| compound | symmetry | system | expt. | method | calculated smallest direct gap [eV] |
|---|---|---|---|---|---|
| InYAl4N6 | Cm, No. 8 | - | - | DFT (LDA) | 2.257 |
| ordered Mg0.25Zn0.75O | Cm, No. 8 | - | Mg0.25Zn0.75O (alloy, P63mc): band gap = 3.83 eV (film, optical absorption) | DFT-PBE | 1.261 |
| ordered PbZr0.5Ti0.5O3 | P4/mmm, No. 123 | same cell size and shape as Ba2ZrTiO6 | - | PBE0 | 3.599 |
| rock-salt potassium fluoride | - | under 7.5 GPa | KF (NaCl structure, Fm-3m) at ambient pressure: band gap = 11.0 eV (approximate value) | DFT-PBEsol | 7.014 |